DFT results

Calculations on rhombohedral TaTiB₂ (R3̄m, No. 166) with WC yield a computed band gap of 0.00 eV.
Calculations on hexagonal CsVBr₃ (P6₃/mmc, No. 194) (under biaxial strain of +4.5% in the (101̄0) plane, other dimensions fixed) with RPBE (remark: not the ground state) yield a computed band gap of 0.93 eV.
Calculations on tetragonal RbYCr₂O₆ (P4/mmm, No. 123) (collinear AFM, moments changing sign from one (100) plane to the next) with HSE (remark: doubtful: the step to a band edge, which was taken from another method's bands, may not hold here) yield a computed band gap of 0.62 eV.
Calculations on monoclinic ordered In₀.₅Ga₀.₅P (Cm, No. 8) (ε_[100] = +1.5%, uniaxial) with PBE0@PBE yield a computed band gap of 2.06 eV. When unstrained In0.5Ga0.5P (alloy) is measured, the band gap is 1.99 eV (13 K, direct).
With vdW-DF-cx, we obtain for GeSi2O6 (C2) (-1.5% biaxial strain in the (100) plane) a computed band gap of 4.32 eV.
Calculations on a sheet of Ge₄P₂BrCl (uniaxial strain of +6% in the sheet plane, transverse to the shortest primitive vector) with HSE yield a computed band gap of 1.60 eV.
With GW (G0W0 from PBE), we obtain for orthorhombic LiC (Immm, No. 71) (+1% (010) biaxial strain) a computed band gap of 5.42 eV.
Calculations on trigonal PbHgSe₂ (P3m1, No. 156) with GW (G0W0 from PBE) yield a computed band gap of 0.71 eV.
Calculations on SnGe6Si (P3m1) with HSE yield a computed band gap of 0.00 eV.
Calculations on cubic caesium iodide (Fm3̄m, No. 225) (-1.5% (001) biaxial strain) with HSE06@PBE yield a computed band gap of 4.98 eV. In the lab, unstrained CsI (Pm-3m) shows a band gap of 6.2 eV.
Calculations on orthorhombic GaAl₂Sb₃ (Imm2, No. 44) (ε_[010] = -1%, uniaxial) with HSE06@PBE yield a computed band gap of 1.19 eV.
With LDA, we obtain for tetragonal PbSn₄Te₅ (I4/mmm, No. 139) (remark: doubtful: the gap is so narrow that the bands may be crossed or inverted) a computed band gap of 0.04 eV.
With PBE+D3(BJ), we obtain for GeSn3O4 (Pmm2) (at 4.5 GPa) a computed band gap of 0.00 eV.
With LDA, we obtain for Re2STe3 (P3m1) a computed band gap of 0.00 eV.
With PBEsol+D3, we obtain for rhombohedral Ga₂InN₃ (R3, No. 146) (ε_[0001] = +0.8%, uniaxial) a computed band gap of 0.82 eV.
Calculations on a sheet of CrCl3 with HSE yield a computed band gap of 3.88 eV.